compound	space group	system	method	result	measured
Li2SrGeS4	I-42m	-	rev-vdW-DF2	V/N 20.8 Å^3/atom	volume = 20.73 Å³/atom (293 K, diffraction)
Sc3RhC4	Immm	element: Rh	a learned potential, harmonic, on a structure that the potential relaxed and DFT didn't	lowest Γ-point optical phonon frequency from a machine-learned potential (negative if imaginary) 183 cm^-1; ω_max(Γ) (MLIP, no LO-TO splitting) 1090 cm^-1; lowest vibrational wavenumber among modes that double the unit cell (machine-learned force field, negative when imaginary) -113 cm^-1; most negative phonon frequency (MLIP, 0 if no imaginary modes) -113 cm^-1; highest phonon wavenumber calculated with a machine-learning force field 1090 cm^-1	-
Nb2Sn	Cmcm	-	DFT-r2SCAN	formation energy from the elements -0.17 eV atom⁻¹	-
NaPtH3	Pm-3m	-	isotropic Eliashberg theory in r2SCAN	r2SCAN-based critical temperature within the isotropic Migdal–Eliashberg formalism 0.0 K	-
Ir2Be2B	P4/nmm	-	DFT-r2SCAN	D_calc 13.44 g/cm3; cohesion energy 6.02 eV atom⁻¹; density of states at the Fermi energy 0.383 per eV per atom	-
LiCa2CuSb4	I-4m2	-	r2SCAN+rVV10	formation energy from the elements -0.64 eV atom⁻¹	-
LiF	Fm-3m	-	DFT-r2SCAN	optical permittivity ε_opt 2.00	electronic permittivity = 1.92
CaPd2Ge2	P4/nmm	-	DFT-r2SCAN	D_calc 7.04 g/cm3; formation energy ΔE_cp relative to the most competing phases 32 meV atom⁻¹; cohesion energy 4.31 eV atom⁻¹; density of states at the Fermi energy 0.45 per eV per atom	-
CuAlSeS	I2_12_12_1	temperature: 300, bands: hse06, carriers: holes, doping: 19	derived from HSE06 and from r2SCAN's bands fitted to HSE06's (with spin-orbit coupling)	theoretical band gap including spin-orbit coupling 2.61 eV	-
CaTeBrF	P2_1/m	-	r2SCAN+rVV10	V/N 24.1 Å^3/atom	-
SrHf3P4	R-3m	-	DFT-r2SCAN	D_calc 7.73 g/cm3; formation energy ΔE_cp relative to the most competing phases 30 meV atom⁻¹; cohesion energy 5.69 eV atom⁻¹; density of states at the Fermi energy 0.26 per eV per atom	-
Na2ZnPCl	P6_3/mmc	-	DFT-r2SCAN	formation energy from the elements -1.16 eV atom⁻¹	-